MS2 predicts that GaAlSb2 (P-4m2) has an atomic volume of 29 Å³/atom.
DFT-PBEsol predicts that a freestanding sheet of NbSeTe (biaxial in-plane strain ε = -1%) has an average nearest-neighbor distance ⟨dNN⟩ of 2.633 Å, a vertical height h between the lowest and highest atoms of 3.913 Å, a shortest Nb nearest-neighbour distance of 2.558 Å and a d_max from Nb to its first coordination shell of 2.806 Å.
When unstrained AuCd (Pm-3m) is measured, the volume is 18.30 Å³/atom (diffraction). DFT-PBEsol predicts that B2 AuCd (Pm-3m) (+1.6% biaxial strain in the (001) plane) has an atomic volume of 18 Å³/atom.
AM05 gives cubic perovskite caesium lead triiodide a calculated electronic band gap of 1.5 eV.
DFT-PBEsol gives a freestanding sheet of NiTe2 (nickel ditelluride) (remark: without LO-TO splitting) a highest Γ-point phonon frequency of 245 1/cm.
MACE-MPA-0 (machine-learned potential) predicts that TiCrN2 (P4/mmm) (biaxially strained by -2.4% in the (110) plane) has an atomic volume of 9 Å³/atom.
MACE-MPA-0 (machine-learned potential) gives BaSnHf2O6 (P4/mmm) a Voigt–Reuss–Hill shear modulus of 77.32 GPa, an isotropic Young's modulus in the Voigt–Reuss–Hill (VRH) scheme of 201.0 GPa, an elastic stiffness coefficient c11 of 305.7 GPa, an elastic stiffness coefficient c12 of 99.69 GPa, an elastic stiffness coefficient c13 of 95.30 GPa and an elastic stiffness coefficient c33 of 314.6 GPa.
DFT-PBEsol predicts that InGaAl2N4 (P-6m2) (6 GPa) has an electron effective mass of 0.19 m_0.
PBE+D3(BJ) predicts that LuSe (lutetium monoselenide) (Fm-3m) (at the lattice parameters of LuS) has a density of states N(E) averaged over approximately EF ± 0.2 eV of 0.378 states/eV per atom and an average vF of 10.52 10⁵ m/s.
DFT-PBEsol predicts that In2GaAlN4 (Pc) (biaxially strained by -1.6% in the (001) plane) has a d_max from N to its first coordination shell of 2.147 Å and a perpendicular strain ε⊥ along the (001) normal of 0.894 %.
Measurements on CaTiO3 (perovskite, orthorhombic, Pnma) find a formation enthalpy of -1661 kJ/mol (298 K). SevenNet-l3i5+D3(BJ) (machine-learned potential) gives CaTiO3 (calcium titanium trioxide) (P4mm) a formation enthalpy of -3.2 eV/atom.
Experimentally, SrO (Fm-3m) has a volume of 14.99 Å³/atom (diffraction). DFT-PBEsol predicts that SrO (strontium monoxide) (P4/nmm) has an atomic volume of 16 Å³/atom.
HSE06@PBE predicts that SnCdS2 (R-3m) (on the lattice of PbCdS2) has a calculated electronic band gap of 0.8 eV.
DFT-PBE gives Ga3P2As (P3m1) (at the lattice parameters of In3P2As) a softest optical mode frequency at q = 0 (negative if unstable) of 66.82 1/cm.
rev-vdW-DF2 predicts that WReSe2Te2 (P3m1) has a density of states N(E) averaged over approximately EF ± 0.4 eV of 0.453 states/eV per atom, a spin polarization ratio near the Fermi energy of 8.44 % and a largest on-site spin moment of 0.423 μB.
PBE+D3(BJ) predicts that HAsTe3 (R-3) (1 GPa) has a density of states N(E) averaged over approximately EF ± 0.2 eV of 0.451 states/eV per atom.